formula & symmetry & case & method & remark & result & expt. \\
\hline
Pt2S3 & R-3m & - & r2SCAN+D3(BJ) & - & cell volume per atom 17.9 Å³/atom & - \\
ordered HfS0.5Te1.5 & C2/m & +1% biaxial strain in the (100) plane & r2SCAN+D3(BJ) & - & cell volume per atom 30.6 Å³/atom & - \\
In5PAs4 & Imm2 & +0.75% biaxial strain in the (100) plane & PET-OMat-S (machine-learned potential) & - & strain energy 1.070 meV atom⁻¹; direction-averaged in-plane stress σip (positive for tension) 0.769 GPa & - \\
Zn2NiCoSc2 & Pmma & - & GGA-PBEsol & - & cell volume per atom 14.4 Å³/atom & - \\
C6H6Br2N2O & P-1 & - & r2SCAN0 & - & theoretical Eg 4.28 eV & - \\
C18H12N4 & P-1 & at 1 GPa & HISS & - & theoretical Eg 2.48 eV & - \\
MgSc5Ni3Au3 & Imm2 & - & PET-OMat-S (machine-learned potential) & - & minimum optical phonon frequency ω_min at the Γ point (imaginary modes negative) 21.41 cm^-1 & - \\
Mg2LuBiO6 & R3 & - & r²SCAN & - & mass density 7.304 g/cm3; nearest-neighbor distance averaged over all atoms 2.064 Å; a 5.373 Å; lattice parameter c 14.42 Å; average nearest-neighbor distance at the 6-coordinate Lu site 2.231 Å & - \\
Ga2Pt2La & P4/nmm & - & GGA-PBEsol & - & cell volume per atom 19.0 Å³/atom & - \\
TaYN2O & Fmmm & on the lattice of LaTaN2O & GGA-PBEsol & doubtful & average electron effective mass 0.40 m_e & - \\
Ni6PdCo2Fe3 & Pmm2 & - & GGA-PBEsol & - & a 3.529 Å; b-axis length 3.532 Å; lattice parameter c 10.57 Å; mass density 9.375 g/cm3; nearest-neighbor distance averaged over all atoms 2.456 Å & - \\
In7AlN8 & Cm & at 8 GPa & SevenNet-l3i5 (machine-learned potential) & - & cell volume per atom 14.5 Å³/atom & - \\
Au2Pd9Cr & I4/mmm & - & DFT-LDA & doubtful & net magnetic moment μ 0.26 μB per atom & - \\
AlTaSi & P3112 & - & RPA@r2SCAN & - & formation energy -0.34 eV per atom & - \\
GaAlHgSe2Te2 & C2 & - & PBE0 & - & theoretical minimum direct energy gap 2.426 eV & - \\
In4MnMgSe8 & R3m & - & GGA-PBEsol & not the ground state & formation energy -0.56 eV per atom & - \\
CaC2-type YC2 & - & - & PET-OMat-S (machine-learned potential) & - & cell volume per atom 14.0 Å³/atom & volume = 13.95 Å³/atom (diffraction) \\
Nb2S5 & C2/m & - & GGA-PBEsol & - & first-shell ⟨d⟩ at the S site 2.368 Å & - \\
BeO & P42/mnm & +3% biaxial strain in the (100) plane, other dimensions held & r²SCAN & - & hole effective mass mh* harmonically averaged over directions 1.273 m_e; median energy of optical transitions 14.57 eV; strain energy 19.11 meV atom⁻¹; direction-averaged in-plane stress σip (positive for tension) 14.02 GPa & - \\
InCu4Co & F-43m & +1.6% biaxial strain in the (001) plane & r2SCAN+rVV10 & doubtful: the cells may be in different spin or electronic states, so their differences needn't come from the stated change & near-EF spin polarization -54.87 %; maximum site-projected spin moment 1.940 Bohr magnetons & - \\
Pd3Fe5Pt2 & P2/m & - & PBEsol+DMFT & - & largest long-lived d-shell local moment in the paramagnetic state 2.720 Bohr magnetons; highest instantaneous on-site magnetic moment of the d electrons 2.883 Bohr magnetons & - \\
ordered Sr2AsCl0.5Br0.5 & P-1 & P2/m order & r²SCAN & - & cell volume per atom 32.3 Å³/atom & - \\
SnCuPd2 & P4/mmm & at 4 GPa & HSE & - & DOS within ~0.2 eV of EF 0.285 states/eV per atom; average electron speed at the Fermi level 9.371 10⁵ m/s & - \\
C3H9ClSi & P21/m & +1% biaxial strain in the (100) plane & HSE12s & - & theoretical Eg 7.30 eV & - \\